First-principles data

| Compound | Symmetry | Case | Method | Result |
|---|---|---|---|---|
| rhombohedral bismuth aluminum oxide BiAlO3 | R3m, no. 160 | - | r2SCAN | shear elastic modulus 65 GPa; modulus of elasticity 168 GPa |
| orthorhombic barium iron oxide Ba6FeO7 | Immm, no. 71 | transition: Néel | r²SCAN+U fit to orders, Monte Carlo | Néel temperature TN from a fit to the energies of magnetic orderings 99 K |
| hexagonal Sr-Sn compound Sr2Sn | P-62m, no. 189 | - | PBE | ΔEf -0.60 eV/atom |
| cubic cesium iron bromide Cs2FeBr6 | Fm-3m, no. 225 | - | r²SCAN+rVV10 | ΔE for Br(s) release 0.15 eV per Br atom; weight loss as bromine in the first decomposition step 10.0 % |
| rhombohedral Mg2Ni3GeO8 | R3m, no. 160 | - | r2SCAN | volume per atom 10.0 Å3/atom |
| hexagonal YHSe | P-6m2, no. 187 | - | HSE06 | calculated energy gap 2.30 eV |
| Sr2CuTiO5 | P4mm | - | r²SCAN+U | volume per atom 13.2 Å3/atom |
| monoclinic lithium manganese nitride Li5Mn6N6 | C2/m, no. 12 | - | r2SCAN | maximum local moment m_max 3.01 Bohr magnetons; spontaneous magnetization 0.00 T; magnitude of the spin polarization at the Fermi level 0.0 % |
| rhombohedral lead bismuth mercury telluride PbBi2HgTe5 | R3m, no. 160 | - | r²SCAN+rVV10 | ΔEf -0.26 eV/atom |
| RbAg | Fm-3m | - | r²SCAN+rVV10 | volume per atom 45.0 Å3/atom |
| cubic rhenium sulfide selenide (ReSeS) | F-43m, no. 216 | - | r²SCAN+rVV10 | ΔEf -0.57 eV/atom |
| orthorhombic cesium iron chromium sulfide Cs2FeCrS4 | Imm2, no. 44 | - | r2SCAN | volume per atom 29.9 Å3/atom |
| triclinic NiHPO4·4H2O | P1, no. 1 | - | PBEsol | ΔEf -1.24 eV/atom |
| monoclinic Sr-Pd-In compound Sr2Pd2In | C2/c, no. 15 | - | r2SCAN | ΔEf -0.71 eV/atom |
| 3R-tantalum carbosulfide | - | - | r²SCAN+rVV10 | volume per atom 15.9 Å3/atom |
| triclinic Li5Mg3MoO8F | P1, no. 1 | - | r2SCAN | shear elastic modulus 74 GPa; modulus of elasticity 180 GPa |
| orthorhombic strontium calcium molybdenum oxide Sr2CaMoO6 | Pmmn, no. 59 | - | r2SCAN | ρ 4.76 g/cm3; energy above the convex hull of competing phases 63 meV atom⁻¹; cohesive energy of the solid 5.70 eV/atom |
| monoclinic P2OSF4 | P21/m, no. 11 | - | r²SCAN+rVV10 | ΔEf -2.06 eV/atom |
| rhombohedral cesium praseodymium selenide CsPrSe2 | R-3m, no. 166 | - | PBE | ΔEf -1.73 eV/atom |
| zeta-phase Ta4C3 | - | - | r²SCAN+rVV10 | calculated energy gap 0.00 eV |
| orthorhombic YFeGeSi | Cmcm, no. 63 | - | r2SCAN | maximum local moment m_max 1.05 Bohr magnetons; spontaneous magnetization 0.00 T; magnitude of the spin polarization at the Fermi level 0.0 %; lowest energy among non-FM spin configurations, referenced to FM -58.6 meV per magnetic atom |
| MnNb2O7 | C2/c | - | derived from a Pourbaix diagram (r²SCAN+U, with tabulated energies of ions and oxides) | max. ΔG_pbx per Mn atom (pH 0, 1.23 to 1.8 V) 1.15 eV |
| orthorhombic sodium vanadium fluoride NaV2F5 | Imm2, no. 44 | - | r²SCAN+U | ΔEf -2.78 eV/atom |
| monoclinic Fe2OBr4 | C2/m, no. 12 | - | r²SCAN+U+rVV10 | calculated energy gap 1.46 eV |
| tetragonal Ca4P2O | I4/mmm, no. 139 | - | PBE | ρ 2.58 g/cm3; energy above the convex hull of competing phases -31 meV atom⁻¹; cohesive energy of the solid 4.22 eV/atom |
| monoclinic rubidium actinium zinc telluride Rb2Ac2ZnTe5 | C2/m, no. 12 | - | r²SCAN+rVV10 | ρ 5.42 g/cm3; cohesive energy of the solid 3.84 eV/atom |
| YCr2Si2C | P4/mmm | no spin | r2SCAN | ΔEf -0.40 eV/atom |
| hexagonal lithium barium antimonide LiBaSb | P63/mmc, no. 194 | - | r²SCAN+rVV10 | ρ 4.66 g/cm3; energy above the convex hull of competing phases -69 meV atom⁻¹; cohesive energy of the solid 3.36 eV/atom |
| cubic actinium titanium oxide AcTiO3 | Pm-3m, no. 221 | double counting: following, kelvin: 600 | PBEsol+DMFT at 600 K, paramagnetic | PM-state E_gap (DMFT) 0.0 eV; m*/m_DFT from DMFT 1.7; DMFT electronic specific heat coefficient per formula unit 7.9 mJ/(mol K²); maximum persistent local magnetic moment along one axis in the paramagnetic state (DMFT) 0.3 Bohr magnetons; highest DMFT-calculated instantaneous local moment along the quantization axis 1.35 Bohr magnetons |
| Sc3Ti2C5 | R-3m | no spin | r2SCAN | ρ 4.11 g/cm3; cohesive energy of the solid 6.67 eV/atom; total density of states (TDOS) at EF 0.24 per eV per atom |
| cubic Mg-Zr-Au compound Mg3ZrAu4 | Im-3m, no. 229 | - | r2SCAN | net magnetization 0.00 μB per atom |
| Cs3LiSn4 | Pmmn | no spin | r2SCAN | ρ 4.07 g/cm3; cohesive energy of the solid 2.49 eV/atom |